Simulation summary

compound; space group; case; theory; remark; highest-frequency Γ mode without LO–TO splitting [cm⁻¹]; measured
orthorhombic Zn₂CdHgS₃Se; Amm2; (100) biaxial strain, ε = +1.5%; DFT-PBEsol; without LO-TO splitting; 291; -
Sn2GeSe3; P3m1; -0.8% biaxial strain in the (11-20) plane; DFT-r2SCAN; without LO-TO splitting; 185; -
tetragonal Nb₄Rh₄Ga₂BiSb; I4̄; in the unit cell of Nb₄Co₄Ga₂BiSb; MACE-MPA-0 (machine-learned potential); without LO-TO splitting; 316; -
tetragonal ZrCu₂Sn₂; I4/mmm; -; DFT-HSE06; without LO-TO splitting; 227; -
RhNi2Mg3; P4/mmm; -; MACE-MPA-0 (machine-learned potential); without LO-TO splitting; 284; -
CaGaAlS4; P4/nbm; -; DFT-r2SCAN; without LO-TO splitting; 498; -
rhombohedral RbTaO₃; R3̄; -; MACE-MPA-0 (machine-learned potential); without LO-TO splitting; 753; -
monoclinic Ba₂Cu₂STeSe; Cm; (001) biaxial strain, ε = +1%; DFT-HSE06; without LO-TO splitting; 251; -
delafossite PdCoO₂; R3̄m; [0001] axis strained uniaxially by +1%; DFT-r2SCAN; without LO-TO splitting; 699; unstrained PdCoO2 (delafossite, R-3m): highest zone-centre phonon 730 cm⁻¹ (single crystal)
KAlSiO4; I-4; -; DFT-HSE06; without LO-TO splitting; 1045; -
triclinic MnAl₂S₂Se₂; P1; -; DFT-PBEsol; without LO-TO splitting; 419; -
monoclinic Cu₂Ga₂SSe₃; C2; -; DFT-PBEsol; without LO-TO splitting; 322; -
trigonal Zr₃Se₄Te₂; P3̄m1; in the unit cell of Sn₃Se₄Te₂; rVV10; without LO-TO splitting; 216; -
tetragonal Ba₂Sc₂P₂O; I4/mmm; -; DFT-PBEsol; without LO-TO splitting; 513; -
trigonal HfV₃Si₂C₂; P3m1; -; PET-OMat-S (machine-learned potential); without LO-TO splitting; 646; -
cubic Ra₂ZnSeO₆; Fm3̄m; in the unit cell of Ra₂ZnTeO₆; PET-MAD-S 1.6 (machine-learned potential); without LO-TO splitting; 485; -